First-principles data

Task: estimate the an optimally tuned hybrid result for CaBe2N2 (space group No. 140).
Answer: theoretical band gap 4.2 eV

Task: estimate the r2SCAN result for Eu(OH)Br2 (space group No. 11).
Answer: volume 22 Å³/atom

Q: What does r2SCAN give for Ca2Co2GaC (space group Immm)?
A: The bulk modulus is 86 GPa.

Task: estimate the r2SCAN result for ThUSb2S2 (space group No. 129).
Answer: density 8.58 g/cm³, cohesive energy 5.17 eV/atom and states at Fermi level 0.28 per eV per atom

Task: estimate the PBE result for Be4Si2O7F2 (space group No. 44).
Answer: volume 11 Å³/atom

Task: estimate the r2SCAN result for NiTi2N3 (space group No. 12).
Answer: formation energy -1.2 eV/atom

Q: What does r2SCAN give for LiTcO3 (space group R3c)?
A: The density is 5.17 g/cm³, the energy above competing phases is 44 meV/atom, the cohesive energy is 5.08 eV/atom and the states at Fermi level is 0.32 per eV per atom.

Task: estimate the PBE result for MnGa4 (space group Im-3m).
Answer: largest atomic moment 1.21 μB, magnetisation 0.00 T, size of the spin polarisation at Fermi level 0.0 % and lead of parallel spins over the best other order -45 meV per magnetic atom
When it is measured, the ordered moment is 0.8 μB (cubic PtHg4 type, for Mn, 1.5 K, neutron powder diffraction).

Q: What does r2SCAN give for Ga5Al(BO3)6 (space group No. 2)?
A: The energy above competing phases is 1 meV/atom.

Q: What does r²SCAN+rVV10 give for SrGeO2Se (space group No. 8)?
A: The density is 4.17 g/cm³ and the cohesive energy is 4.91 eV/atom.

Task: estimate the r2SCAN result for MgMn2 (space group P63/mmc).
Answer: net magnetic moment 0.0 μB/atom

Q: What does HSE06 give for In2Te3 (space group Pnnm)?
A: The theoretical band gap is 1.1 eV.
In the lab, In2Te3 (α, F-43m) shows a band gap of 1.03 eV (300 K, indirect, optical).

Task: estimate the r2SCAN result for Li2Hg2S3 (space group No. 42).
Answer: net magnetic moment 0.0 μB/atom

Task: estimate the r2SCAN result for BaAlF5 (space group Cmcm).
Answer: net magnetic moment 0.0 μB/atom

Task: estimate the r²SCAN+U+rVV10 result for CsCrVCl6 (space group No. 156).
Answer: formation energy -1.7 eV/atom

Q: What does r2SCAN give for EuSi (space group Cmcm)?
A: The volume is 25 Å³/atom.

Task: estimate the r2SCAN result for BaPd3Ga2 (space group No. 191).
Answer: volume 19 Å³/atom

Q: What does r²SCAN+U give for NaVW2O8 (space group No. 13)?
A: The density is 6.71 g/cm³ and the energy above competing phases is -14 meV/atom.

Q: What does r2SCAN give for Na3NbO4 (sodium orthoniobate) (space group No. 13)?
A: The formation energy is -2.4 eV/atom.

Q: What does r2SCAN give for LiYTeSe (space group No. 160)?
A: The net magnetic moment is 0.0 μB/atom.

Q: What does r2SCAN give for RbZnScF6 (space group No. 216)?
A: The bulk modulus is 86 GPa.

Task: estimate the r2SCAN result for Li3Yb3Sb2As (space group No. 189).
Answer: shear modulus 34.8 GPa and Young's modulus 83 GPa

Q: What does r2SCAN give for Tl2MgF4 (space group No. 139)?
A: The density is 7.40 g/cm³, the energy above competing phases is -9 meV/atom and the cohesive energy is 4.08 eV/atom.

Task: estimate the PBE result for MoNiP2 (space group No. 194).
Answer: volume 14 Å³/atom